Zr5Ge2Si2 (Cmce, #64) by DFT (r2SCAN) => cell volume per atom 19.3 Å3/atom
Ca2Au4ZnGa3 (P-4m2, #115) by DFT (r2SCAN) => cell volume per atom 20.2 Å3/atom
CrFeP2 (Pmc21) by DFT (r2SCAN) => cell volume per atom 12.0 Å3/atom
AuTe2Br (Cm, #8) by r²SCAN+rVV10 => cell volume per atom 29.8 Å3/atom
SrCrPa2O8 (Cmmm, #65) by DFT (r2SCAN) => cell volume per atom 14.2 Å3/atom
ZrFe3 (P63/mmc) by DFT (r2SCAN) => cell volume per atom 14.3 Å3/atom
KScCl2F2 (P4/mmm, #123) by DFT (r2SCAN) => cell volume per atom 22.5 Å3/atom
C6H18MgN4O12S2 (P-1, #2) by r²SCAN+rVV10 => cell volume per atom 9.4 Å3/atom [measured: volume 9.91 Å³/atom (298 K, diffraction)]
UVP (Pnma) by DFT (r2SCAN) => cell volume per atom 16.0 Å3/atom
Na4SrSi2Te6 (C2, #5) by r²SCAN+rVV10 => cell volume per atom 31.0 Å3/atom
SrNi2V2O8 (R-3) by r²SCAN+U => cell volume per atom 11.9 Å3/atom [measured: SrNi2V2O8 (I41cd): volume 11.84 Å³/atom (diffraction)]
NaFeO2 (Pna2_1, #33) by r²SCAN+U => cell volume per atom 13.6 Å3/atom [measured: volume 13.60 Å³/atom (diffraction)]
Ra2PtCmO6 (Fm-3m, #225) by DFT (r2SCAN) => cell volume per atom 15.5 Å3/atom
C9H12N2O7S (P-1, #2) by r²SCAN+rVV10 => cell volume per atom 9.2 Å3/atom
Mg2NiGa (P6_3/mmc, #194) by DFT (r2SCAN) => cell volume per atom 16.5 Å3/atom
Mn3Cr5O16 (Cm, #8) by r²SCAN+U => cell volume per atom 10.3 Å3/atom
Mg4GaSi3 (Pmm2, #25) by DFT (r2SCAN) => cell volume per atom 18.9 Å3/atom
CaHg2TeO6 (R-3) by DFT (r2SCAN) => cell volume per atom 13.4 Å3/atom
Mg2AgZn (P4/mmm, #123) by DFT (r2SCAN) => cell volume per atom 17.7 Å3/atom
PtCu6Au (P4/mmm) by DFT (r2SCAN) => cell volume per atom 12.7 Å3/atom
Hf6MnRh5 (Immm, #71) by DFT (r2SCAN) => cell volume per atom 17.0 Å3/atom
Ga8As7N (F-43m, #216) by DFT (r2SCAN) => cell volume per atom 21.1 Å3/atom
FeSn2 (C2/m, #12) by DFT (r2SCAN) => cell volume per atom 21.3 Å3/atom [measured: FeSn2 (I4/mcm): volume 18.97 Å³/atom (diffraction)]
FePt2Ag (P4/mmm, #123) by DFT (r2SCAN) => cell volume per atom 15.1 Å3/atom